How well do first-principles methods describe BaAl2 (Fd-3m)?

Lattice constant a. Calculations give 8.392 Å with DFT (PBEsol) and 8.511 Å with r2SCAN meta-GGA. Experiment gives 8.702 Å.